compound & space group & case & theory & remark & result & measured \\
\hline
HgZn4Se3Te2 & R3m & - & r2SCAN meta-GGA & - & softest optical mode frequency at q = 0 (negative if unstable) 18.52 cm⁻¹ & - \\
Ti$_{4}$NiAg & P4/mmm, no. 123 & - & HSE06 hybrid DFT & - & electronic DOS in a window of about ±0.4 eV centered on the Fermi energy 0.501 states/eV per atom & - \\
TiReSn$_{2}$S$_{8}$ & C2/m, no. 12 & - & HSEsol+SOC & - & average volume per atom 21 Å3/atom & - \\
CsAlH$_{2}$ & Cmcm, no. 63 & - & HSE06 hybrid DFT & - & calculated smallest direct gap 1.411 eV & - \\
Y$_{2}$SSe$_{2}$ & Immm, no. 71 & - & WC & - & softest optical mode frequency at q = 0 (negative if unstable) 92.85 cm⁻¹ & - \\
BaHfAs$_{2}$ & P6$_{3}$/mmc, no. 194 & - & optB88-vdW & - & average volume per atom 27 Å3/atom & - \\
InGa2Al3Sb6 & P3m1 & +2% biaxial strain in the (11-20) plane & AM05 & - & energy relative to the unstrained structure 6.772 meV atom⁻¹; avg. in-plane stress (+ = tension) 1.825 GPa & - \\
Li$_{3}$NbO$_{4}$ & I4/mmm, no. 139 & at 4.5 GPa & r2SCAN+SOC & - & average volume per atom 9 Å3/atom & Li3NbO4 (C2/m) at ambient pressure: volume = 9.39 Å³/atom (20 K, diffraction) \\
Sc5GaN6 & P2/m & - & DFT (PBEsol) & - & G$_{VRH}$ 143.1 GPa; VRH-averaged elastic modulus E 350.5 GPa; Poisson's ratio (Hill) 0.225; speed of sound (longitudinal, polycrystalline) 9.170 km/s; transverse sound velocity v$_{t}$ of the polycrystalline aggregate 5.466 km/s & - \\
titanite-type CaGe$_{2}$O$_{5}$ & C2/c, no. 15 & - & r2SCAN meta-GGA & - & softest optical mode frequency at q = 0 (negative if unstable) 82.07 cm⁻¹ & - \\
SnHgS$_{2}$ & R3m, no. 160 & - & GLLB-SC & - & average electron effective mass 0.20 m₀ & - \\
AuAg$_{2}$In & P4/mmm, no. 123 & - & r2SCAN meta-GGA & - & calculated bandgap 0.0 eV & - \\
Ru2TiMoSi4 & Pm & - & MACE-MPA-0 (machine-learned potential) & - & average volume per atom 14 Å3/atom & - \\
Ba2SrMn2O8 & R-3m & - & DFT (PBEsol) & without LO-TO splitting & highest phonon wavenumber at q = 0 (without LO–TO splitting) 860 cm⁻¹ & - \\
Ca2PbSb2 & Immm & - & DFT-LDA & - & softest optical mode frequency at q = 0 (negative if unstable) 54.08 cm⁻¹ & - \\
Ba$_{2}$HfZrP$_{4}$ & P2/m, no. 10 & - & BLYP & - & average volume per atom 26 Å3/atom & - \\
Ir$_{4}$In$_{4}$AlB & C2/m, no. 12 & - & MACE-MPA-0 (machine-learned potential) & - & G$_{VRH}$ 54.73 GPa; VRH-averaged elastic modulus E 145.4 GPa; highest Γ-point phonon frequency of the simulation cell 515.8 cm⁻¹; Poisson's ratio (Hill) 0.328; speed of sound (longitudinal, polycrystalline) 4.180 km/s; transverse sound velocity v$_{t}$ of the polycrystalline aggregate 2.113 km/s & - \\
NiPd$_{2}$Zn & Fm$\bar{3}$m, no. 225 & - & DFT (PBEsol) & - & ΔE$_{f}$ -0.3 eV per atom & - \\
V$_{2}$ZnCu & P4mm, no. 99 & - & DFT (PBEsol) & without LO-TO splitting & highest phonon wavenumber at q = 0 (without LO–TO splitting) 299 cm⁻¹ & - \\
Ta$_{5}$Rh & P4/mmm, no. 123 & -2% biaxial strain in the (001) plane & r2SCAN meta-GGA & - & relative change in the (001) interplanar spacing 2.511 % & - \\
BaTa$_{2}$O$_{6}$ & P$\bar{3}$1m, no. 162 & - & WC & doubtful & average electron effective mass 2.06 m₀ & - \\
AlSiCN & P3m1, no. 156 & - & DFT-LDA & - & average volume per atom 10 Å3/atom & - \\
Mo$_{2}$Ru$_{4}$AgAl & R$\bar{3}$m, no. 166 & -2.4% uniaxial strain along [0001] & PET-OMat-S (machine-learned potential) & - & softest optical mode frequency at q = 0 (negative if unstable) 111.7 cm⁻¹ & - \\
SnGe$_{5}$ & Imm2, no. 44 & - & GFN1-xTB (tight binding) & - & average volume per atom 25 Å3/atom & - \\